Calculated properties

Chevrel-phase Mo6S8Sr; r²SCAN; formation energy from the elements -1.05 eV/atom
GaSiY2 [Amm2]; r²SCAN; formation energy from the elements -0.86 eV/atom
MgSSe2Zn2 [P3m1]; r²SCAN; formation energy from the elements -1.11 eV/atom
Cu9Sc5Se12 [P2]; r²SCAN+rVV10; formation energy from the elements -1.00 eV/atom
GeOS [I212121]; r²SCAN; formation energy from the elements -0.99 eV/atom
LiPb2 [P-3m1]; r²SCAN; formation energy from the elements -0.15 eV/atom
B2TaW [I41md]; r²SCAN; formation energy from the elements -0.64 eV/atom
beta-gallium oxyhydroxide; r²SCAN+rVV10; formation energy from the elements -1.77 eV/atom; vs measured: GaO(OH) (Pnma): formation enthalpy -705.1 kJ/mol (powder, from solubility measurements and heat-capacity entropy)
F4Ga2O [Cc]; GGA-PBEsol; formation energy from the elements -2.42 eV/atom
CrLiO6Te2 [P21]; r²SCAN+U; formation energy from the elements -1.66 eV/atom
MoB-type tungsten monoboride; GGA-PBEsol; formation energy from the elements -0.43 eV/atom; vs measured: formation enthalpy -66.1 kJ/mol, or -0.343 eV/atom (tetragonal, 298 K)
Li2ZnSiS4 [Pc], no spin; r²SCAN+rVV10; formation energy from the elements -1.18 eV/atom